Simulation summary

ordered Mg0.5Zn0.5O [C2/m, no. 12], under 4 GPa / DFT (r2SCAN) / volume per atom 9.3 Å^3/atom
GaBr2I [C2/m, no. 12], under 4 GPa / r²SCAN+D3(BJ) / volume per atom 30.1 Å^3/atom
ordered PbNb0.5Ta0.5O3 [P4/mmm, no. 123], under 12 GPa / r²SCAN-L / volume per atom 12.7 Å^3/atom
Rh8Cu [I4/mmm, no. 139], under 8 GPa / GFN1-xTB (tight binding) / volume per atom 13.7 Å^3/atom
Sr2TeI2 [R-3m, no. 166] / SCAN+rVV10 / volume per atom 42.2 Å^3/atom
PbHfS3 [R3c, no. 161], under biaxial strain of -1.6% in the (0001) plane / hybrid DFT (HSE06) / volume per atom 23.4 Å^3/atom [measured: unstrained PbHfS3 (Pnma): volume = 23.40 Å³/atom (diffraction)]
hexagonal WC, under biaxial strain of +0.75% in the (11-20) plane / DFT (PBEsol) / volume per atom 10.4 Å^3/atom [measured: unstrained WC (P-6m2): volume = 10.38 Å³/atom (300 K, diffraction)]
SnPtS4 [P3m1], -1% biaxial strain in the (0001) plane / rev-vdW-DF2 / volume per atom 20.9 Å^3/atom
W6PtRh [P4/mmm, no. 123], under uniaxial strain of +2% in the [001] direction / PET-OMat-S (machine-learned potential) / volume per atom 15.8 Å^3/atom
Li2GeCl4 [I4/mmm, no. 139] / BEEF-vdW / volume per atom 26.4 Å^3/atom
VSe [P63/mmc, no. 194], under biaxial strain of +2% in the (0001) plane / DFT (PBEsol) (remark: not the ground state) / volume per atom 17.0 Å^3/atom [measured: unstrained VSe (P63/mmc): volume = 16.59 Å³/atom (diffraction)]
Ta3GaC2 [P63/mmc, no. 194] / DFT (PBEsol) / volume per atom 13.0 Å^3/atom
Ba4Bi2S [I4/mmm, no. 139], under 3 GPa / DFT (PBEsol) / volume per atom 39.6 Å^3/atom
Ga4Al2PSb5 [R3, no. 146], under biaxial strain of -4.5% in the (10-10) plane / hybrid DFT (HSE06) / volume per atom 25.8 Å^3/atom
HfVS2Se2 [P-3m1, no. 164] / rVV10 / volume per atom 22.0 Å^3/atom
CrCo [P4/mmm] / MACE-MPA-0 (machine-learned potential) / volume per atom 10.9 Å^3/atom
La2ScInO6 [C2/m, no. 12] / DFT (r2SCAN) / volume per atom 13.7 Å^3/atom
ZnTiF6 [Fm-3m, no. 225], under 8 GPa / vdW-DF2 / volume per atom 14.4 Å^3/atom
Mg3CdZn2Te6 [Cm, no. 8] / DFT (r2SCAN) / volume per atom 32.2 Å^3/atom
Ti2Ru6C [Fm-3m] / DFT (PBEsol) / volume per atom 13.0 Å^3/atom
Cu5AgP [P4/mmm, no. 123] / DFT (r2SCAN) / volume per atom 13.2 Å^3/atom
In6BAsP2Sb4 [Cm, no. 8] / SOGGA / volume per atom 27.5 Å^3/atom
YAgSeTe [R-3m, no. 166] / MACE-MPA-0+D3(BJ) (machine-learned potential) / volume per atom 26.5 Å^3/atom
VPt2SSe5 [P3m1, no. 156] / BEEF-vdW (remark: doubtful: it relaxed to a cell whose proportions differ from the given one's by over 8%) / volume per atom 22.5 Å^3/atom
AgTaO3 [C2/m, no. 12], under 6 GPa / DFT (PBEsol) / volume per atom 12.3 Å^3/atom [measured: AgTaO3 (R3c) at ambient pressure: volume = 12.10 Å³/atom (diffraction)]
YbMnIn5 [P4/mmm, no. 123] / DFT (r2SCAN) / volume per atom 23.8 Å^3/atom
C8H6Br4 [P-1, no. 2], under 6 GPa / PET-OMAD-S+D3(BJ) (machine-learned potential) / volume per atom 10.8 Å^3/atom [measured: C8H6Br4 (P-1) at ambient pressure: volume = 14.70 Å³/atom (100 K, diffraction)]
Ag7Cu3 [C2/m, no. 12], under 4 GPa / DFT (PBEsol) / volume per atom 14.7 Å^3/atom
Sn [P6/mmm] / PET-MAD-S 1.6 (machine-learned potential) / volume per atom 27.5 Å^3/atom [measured: Sn (I41/amd): volume = 27.05 Å³/atom (diffraction)]
Sb3GaS4Te2 [Cm] / DFT (r2SCAN) / volume per atom 34.1 Å^3/atom
SrPdSb [P63/mmc, no. 194] / hybrid DFT (HSE06) / volume per atom 27.5 Å^3/atom
MgCu2SiS4 [Pmn21, no. 31], under biaxial strain of -0.5% in the (001) plane / hybrid DFT (HSE06) / volume per atom 18.8 Å^3/atom [measured: unstrained MgCu2SiS4 (Pmn21): volume = 18.83 Å³/atom (293 K, diffraction)]